Benchmark for Na6Mg(SO4)4 (P21/c)

Density: calculated: r²SCAN+rVV10 2.8 g/cm³; r²SCAN 2.73 g/cm³ | experiment: 2.69 g/cm³ (vanthoffite); 2.673 g/cm³ (vanthoffite, X-ray density)
Volume: calculated: r²SCAN+rVV10 12.01 Å³/atom; r²SCAN 12.33 Å³/atom | experiment: 12.57 Å³/atom (diffraction)